Simulation summary

| Formula | Space group | Case | Theory | Remark | Result | experimental value |
|---|---|---|---|---|---|---|
| monoclinic VNb2Mn2O8 | C2/c, monoclinic | - | PBE+U | - | lattice constant a 19.41 Å; lattice constant b 6.163 Å; lattice constant c 5.317 Å; β of the conventional cell 90.20 ° | - |
| tetragonal MnSe | I-4m2, tetragonal | (110) in-plane biaxial strain of -3.6% | DFT (PBE) | - | strain normal to the (110) plane 4.851 % | - |
| tetragonal TaK3O8 | I-42m, tetragonal | - | DFT (PBEsol) | - | formation energy -1.5 eV per atom | - |
| zinc-blende CdS | F-43m | at 6 GPa | Stillinger-Weber (force field) | - | volume 23 Å³ per atom | CdS (F-43m) at ambient pressure: volume = 24.81 Å³/atom (diffraction) |
| trigonal SiC | P3m1, trigonal | - | DFT (PBEsol) | - | formation energy -0.3 eV per atom | SiC (phase not stated): formation enthalpy = -65.3 kJ/mol, or -0.338 eV/atom (298 K) |
| trigonal GaBN2 | P3m1, trigonal | - | GW (G0W0@PBE) | - | calculated smallest direct gap 2.182 eV | - |
| orthorhombic Sn2Ni2Cu3Ag | Pmm2, orthorhombic | [100] axis strained by +1.5%, remaining dimensions unchanged | DFT (r2SCAN) | - | density of states within about 0.2 eV of the Fermi level 0.427 states/eV per atom; energy relative to the unstrained cell 1.737 meV/atom; uniaxial stress, positive in tension 2.756 GPa | - |
| GeSnSTe | P4/mmm | at 2 GPa | WC | - | calculated band gap 0.0 eV | - |
| orthorhombic CdLaLiAs2 | Pmmm, orthorhombic | pressurized to 5 GPa | DFT (r2SCAN) | doubtful | density of states within about 0.2 eV of the Fermi level 0.285 states/eV per atom | - |
| monoclinic SnGe2SiO8 | P2/m, monoclinic | - | DFT (PBEsol) | - | static dielectric constant 13 | - |
| CdSc2Te4 | I-4 | -4.5% uniaxial strain along [001], other dimensions held | DFT (r2SCAN) | - | mean electron effective mass 0.89 electron masses | - |
| tetragonal SnMgO2 | P4mm, tetragonal | - | DFT (LDA) | - | hole mass (harmonic mean over directions) 0.967 m_e | - |
| tetragonal KGeI2Br | P4/mmm, tetragonal | - | AM05 | - | calculated band gap 0.2 eV | - |
| hexagonal CoMgC | P6222, hexagonal | - | DFT (PBE) | - | net magnetic moment 0.0 μB per atom | - |
| monoclinic PbS2O5 | P21/c, monoclinic | - | DFT (PBEsol) | - | density 4.927 g/cm³; mean distance to the nearest neighbour 1.660 Å; lattice constant a 4.495 Å; lattice constant b 9.272 Å; lattice constant c 12.02 Å; β of the conventional cell 109.0 ° | - |
| orthorhombic Zn3SeTe2 | Imm2, orthorhombic | - | PET-MAD-S 1.6 (machine-learned potential) | - | bulk modulus 50 GPa | - |
| tetragonal CdCu2GeSe4 | I-42m, tetragonal | - | DFT (PBE) | - | volume 24 Å³ per atom | - |
| LaFeAl2O6 | P4/mmm | - | DFT (PBE) | doubtful | density of states within about 0.2 eV of the Fermi level 0.153 states/eV per atom; spin polarisation near the Fermi level -82.80 % | - |
| ordered MoS0.5Se1.5 | - | isolated sheet, in-plane strain: -0.75%, biaxial | DFT (r2SCAN) | doubtful | electron affinity 4.2 eV | - |
| orthorhombic SnGeSi2O8 | Imm2, orthorhombic | (010) in-plane biaxial strain of +2% | DFT (r2SCAN) | - | calculated smallest direct gap 2.799 eV | - |
| VTe2 | - | sheet | revPBE | - | density of states within about 0.2 eV of the Fermi level 0.551 states/eV per atom; spin polarisation near the Fermi level -4.89 %; largest spin moment on one atom 1.111 μB | - |
| TaC | P63/mmc | at 3 GPa | PW91 | - | density of states within about 0.2 eV of the Fermi level 0.408 states/eV per atom | - |
| MoS2 | - | sheet, +2% uniaxial strain along a shortest lattice vector, other dimensions held | PET-OMAD-S (machine-learned potential) | - | lowest optical phonon at the zone centre (negative if imaginary) 257.4 cm⁻¹ | - |
| Sn2PtSSe5 | - | sheet, +3% biaxial strain in its plane | DFT (PBE) | - | calculated band gap 1.2 eV | - |